Ag₂CoSiTe₄ in I4̄2m, (001) in-plane biaxial strain of +1.6% by r²SCAN -> magnetization M 0.37 μB/atom
Rb₃OsS₄ in I4/mmm by PBEsol+SOC -> magnetization M 0.06 μB/atom
Ba₂Mg₄PbSn₃ in P4̄m2, in the Ba₂Mg₄GaSn₃ lattice by r²SCAN -> DOS near EF (about ±0.2 eV) 0.152 states/eV per atom
chalcopyrite zinc silicon diarsenide in I4̄2d, +1.2% strain applied along the [001] axis by PBEsol -> electron band mass 0.07 m_0
silicon(IV) chloride in I4̄3m, in the SiBr₄ lattice by M06-2X -> strong-absorption edge at α = 10 × 10⁴ cm⁻¹ 11.35 eV, reflectivity R(λ = 589 nm) 2.841 %, refractive index at a wavelength of 589 nm 1.405, k (589 nm) 0.000, refractive index at a wavelength of 193 nm 1.474, k (193 nm) 0.000
Ga3Al2P4Sb in Cm by PET-OMat-S (machine-learned potential) -> Debye temperature from elastic constants 387.6 K
C5H4P2O3Te2 in P-1 by PBEsol+D3 -> electron band mass 3.26 m_0
LaSeF in P63/mmc, +1% biaxial strain in the (0001) plane by HSE06@PBE -> calculated lowest direct band-gap energy E_dir 2.768 eV; vs experiment: unstrained LaSeF (P63/mmc): band gap = 2.81 eV (powder, diffuse reflectance)
MnFe₂Pb₃ in Cmmm by PBEsol -> V/N 19.2 Å³/atom
Y₅PAs₄ in Immm, (001) in-plane biaxial strain of +2.4% by r²SCAN -> unit cell dimension a 4.196 Å, b lattice parameter 5.936 Å, c 20.22 Å, ρ 5.112 g cm⁻³, avg. NN distance rNN 2.905 Å, d_min(P–first shell) 2.878 Å
Ba₂PtFeZn₆ in Fm3̄m by r²SCAN -> ρ 6.848 g cm⁻³, avg. NN distance rNN 2.549 Å, unit cell dimension a 9.620 Å, average distance from the Fe site to its 6 nearest neighbors 2.313 Å
Bi₃SbO₂S₄ in Cm, under 6 GPa pressure by PBEsol -> V/N 19.4 Å³/atom